## trigonal HfNbAlC (P-3m1)
r2SCAN+SOC results
density of states within about 0.4 eV of the Fermi level: 0.336 states/eV per atom

## orthorhombic Y4PdGe8 (Pmm2), P = 5 GPa
LDA+SOC results
density of states within about 0.4 eV of the Fermi level: 0.367 states/eV per atom

## trigonal TaW2Mo3N6 (P3m1)
PBEsol results
density of states within about 0.4 eV of the Fermi level: 0.686 states/eV per atom

## MgZn13 (Fm-3c)
RPBE results
density of states within about 0.4 eV of the Fermi level: 0.161 states/eV per atom

## tetragonal FePt2Ni9 (P4/mmm), under biaxial strain of +3% in the (110) plane
PBE results
density of states within about 0.4 eV of the Fermi level: 1.253 states/eV per atom
spin polarisation near the Fermi level: -57.30 %
largest spin moment on one atom: 2.866 μB

## rhombohedral CeC3O6H3 (R3m), under biaxial strain of +2% in the (0001) plane
PBEsol results
remark: doubtful
density of states within about 0.4 eV of the Fermi level: 0.501 states/eV per atom

## orthorhombic HfGe2NbO8 (C222)
PBE results
density of states within about 0.4 eV of the Fermi level: 0.241 states/eV per atom

## orthorhombic Mn2CoNi (Pmmm), under biaxial strain of -2% in the (001) plane
AM05 results
density of states within about 0.4 eV of the Fermi level: 1.277 states/eV per atom
largest spin moment on one atom: 2.020 μB

## pyrite-type nickel disulfide (Pa-3)
r2SCAN results
density of states within about 0.4 eV of the Fermi level: 0.718 states/eV per atom

## tetragonal ruthenium (Ru) (I4/mmm)
PBEsol results
density of states within about 0.4 eV of the Fermi level: 1.992 states/eV per atom

## orthorhombic IrMoO5 (Pmma), under +3.6% shear between [001] and [010]
MS2 results
density of states within about 0.4 eV of the Fermi level: 0.353 states/eV per atom

## monoclinic Au3Pd5Sn8 (Pm), in the Au3Cu5Sn8 lattice
PBEsol results
density of states within about 0.4 eV of the Fermi level: 0.415 states/eV per atom

## monoclinic ordered PtPdGe0.5Si0.5 (Cm)
PBEsol results
density of states within about 0.4 eV of the Fermi level: 0.324 states/eV per atom

## trigonal CrTiHfN3 (P3m1)
r2SCAN results
density of states within about 0.4 eV of the Fermi level: 0.271 states/eV per atom
largest spin moment on one atom: 2.475 μB

## orthorhombic HfWV2O8 (Cmmm), spin polarisation off
PBE results
density of states within about 0.4 eV of the Fermi level: 0.784 states/eV per atom
energy relative to the ferromagnetic start: 346.3 meV per V atom

## orthorhombic MnFe2Ni9 (Cmmm), P = 6 GPa
PBEsol results
density of states within about 0.4 eV of the Fermi level: 0.829 states/eV per atom
spin polarisation near the Fermi level: -30.75 %
largest spin moment on one atom: 3.169 μB

## trigonal SbBP2 (P3m1), P = 4.5 GPa
PBEsol results
density of states within about 0.4 eV of the Fermi level: 0.300 states/eV per atom

## GaP2N3 (Cmcm)
LDA results
density of states within about 0.4 eV of the Fermi level: 0.277 states/eV per atom

## trigonal HfZr2VTe8 (P3m1)
LAK results
density of states within about 0.4 eV of the Fermi level: 0.354 states/eV per atom
spin polarisation near the Fermi level: 30.93 %
largest spin moment on one atom: 1.732 μB

## tetragonal AgCu11Al4 (P-4m2), under biaxial strain of +1.5% in the (001) plane
PBE results
density of states within about 0.4 eV of the Fermi level: 0.316 states/eV per atom
mean in-plane stress, positive in tension: 0.917 GPa

## monoclinic AlB3Sb4 (C2/m)
PBE+D3(BJ) results
density of states within about 0.4 eV of the Fermi level: 0.240 states/eV per atom

## trigonal ReWS4 (P-3m1), in the TaWS4 lattice
LDA results
density of states within about 0.4 eV of the Fermi level: 0.464 states/eV per atom
largest spin moment on one atom: 0.001 μB

## MgAl3B8 (Pmmm), +2.4% biaxial strain in the (001) plane
PBE results
density of states within about 0.4 eV of the Fermi level: 0.120 states/eV per atom
energy relative to the unstrained cell: 13.79 meV/atom
mean in-plane stress, positive in tension: 10.03 GPa

## beta-Fe2PO5 (I41/amd)
LAK results
density of states within about 0.4 eV of the Fermi level: 0.129 states/eV per atom
largest spin moment on one atom: 3.935 μB
measured: Fe2PO5 (Pnma): ordered moment = 4.22 μB (for Fe, the larger of two iron sites, at 12.1 K)